HfNbS<sub>4</sub> [P-3m1, No. 164], +2.4% [1-100] uniaxial strain by SCAN → density of states within about 0.4 eV of the Fermi level 0.361 states/eV per atom
MnIn2 [P4/mmm] by WC → density of states within about 0.2 eV of the Fermi level 0.776 states/eV per atom, mean Fermi velocity 3.924 10⁵ m/s, spin polarisation near the Fermi level -24.33 %, largest spin moment on one atom 2.971 μB
BaBrHO [P6<sub>3</sub>mc, No. 186] by optB88-vdW → elastic constant C33 61.57 GPa, elastic constant C44 3.95 GPa, Poisson's ratio (Hill average) 0.382, longitudinal speed of sound in a polycrystal 3.265 km/s, transverse speed of sound in a polycrystal 1.428 km/s, elastic Debye temperature 167.4 K
wurtzite-derived Mg<sub>2</sub>N<sub>3</sub>P, ε = +2.4% along [010], all other strain components zero by GGA-PBEsol → energy relative to the unstrained cell 5.117 meV/atom, uniaxial stress, positive in tension 6.459 GPa
Al<sub>3</sub>ErPt<sub>4</sub>Sr<sub>2</sub> [P-4m2, No. 115] by PET-OMat-S (machine-learned potential) (remark: without LO-TO splitting) → top optical phonon 299 cm⁻¹
CoSc<sub>2</sub>Ta [Imm2, No. 44], ε<sub>biax</sub> = +1% in the (010) plane by HSEsol → density of states within about 0.2 eV of the Fermi level 0.454 states/eV per atom, mean Fermi velocity 4.593 10⁵ m/s, energy relative to the unstrained cell 3.041 meV/atom, mean in-plane stress, positive in tension 2.715 GPa
Ge<sub>5</sub>Se<sub>7</sub>Sn<sub>2</sub> [R-3m, No. 166], ε<sub>biax</sub> = -1.5% in the (0001) plane by r2SCAN meta-GGA → strain normal to the (0001) plane 1.316 %
ZrRuFeSi [F-43m] by optPBE-vdW → energy of formation -0.54 eV per atom
AsCoCu [F-43m, No. 216] by rSCAN (remark: doubtful: it includes the strain energy of another functional's geometry) → energy of formation 0.14 eV per atom
Ba<sub>3</sub>GeO [Pnma, No. 62] by GW (G0W0 from r²SCAN) → calculated band gap 0.68 eV [experiment: band gap = 0.58 eV (orthorhombic inverse perovskite, ceramic, 300 K, diffuse reflectance)]
BaCa<sub>3</sub>Sr<sub>2</sub> [P4/mmm, No. 123], ε<sub>biax</sub> = -2% in the (100) plane by HSE06 hybrid DFT → density of states within about 0.2 eV of the Fermi level 1.102 states/eV per atom, energy relative to the unstrained cell -0.268 meV/atom, mean in-plane stress, positive in tension 0.001 GPa
In<sub>2</sub>Sn<sub>2</sub>Te<sub>5</sub> [P-3m1, No. 164], P-3m1 chemical order, 0% hetero-pairs by HSE06 hybrid DFT (remark: doubtful: it includes the strain energy of another functional's geometry) → energy of formation -0.30 eV per atom